Simulation summary

formula  symmetry  case  lab value  theory  cell volume per atom [Å3/atom]
Sr2GaNbO6  Fm-3m  -  -  PBE  12.8
Cd3Zn  Pm-3m  -  -  LAK  22.2
CuCo2Ni  Pmm2  -  -  MACE-MPA-0 (machine-learned potential)  11.2
Be2Ta  Fd-3m  at 3 GPa  -  r²SCAN  11.3
Fe2CoNi  P4mm  +4.5% uniaxial strain along [110]  -  PET-OMat-S (machine-learned potential)  11.7
GeSi2O6  C222  at 3 GPa  -  SevenNet-0 (machine-learned potential)  14.5
mercury sulfide  P3_221  -  volume 23.55 Å³/atom (diffraction)  PBE  28.1
W3NbS7Se  P3m1  -1% biaxial strain in the (0001) plane  -  GFN1-xTB (tight binding)  16.8
antimony trisulfide  R-3m  -  Sb2S3 (Pnma): volume 24.37 Å³/atom (diffraction)  PBE+D3  24.4
TlIn2P3  P3m1  +1.5% uniaxial strain along [1-100]  -  PBE+D3(BJ)  26.6
SnCl2  P-3m1  -  SnCl2 (Pnma): volume 26.49 Å³/atom (diffraction)  vdW-DF-cx+U  29.9
AgGaSeTe  Cm  -2.4% uniaxial strain along [001]  -  r²SCAN  23.2
PbSi7C8  P3m1  at 8 GPa  -  GFN1-xTB (tight binding)  11.5
AlNbO4  P-421m  -  -  PBEsol  10.5
delafossite CuAlO2  R-3m  -2.4% biaxial strain in the (0001) plane  unstrained CuAlO2 (R-3m): volume 10.04 Å³/atom (diffraction)  PET-OMAD-S (machine-learned potential)  9.5
Nd10CrGe2Si3  Fmm2  -  -  PBE  27.0